In experiments on CsAlO2 (Fd-3m), the volume is 16.60 Å³/atom (diffraction). At the LAK level, cesium aluminum oxide (CsAlO2) (space group Fd-3m, No. 227) shows a V/N of 17.0 Å³/atom.

At the SevenNet-l3i5 (machine-learned potential) level, zirconium titanium niobium nitride (Zr2Ti2NbN5) (space group Immm, No. 71) (under 4 GPa) shows a V/N of 10.8 Å³/atom.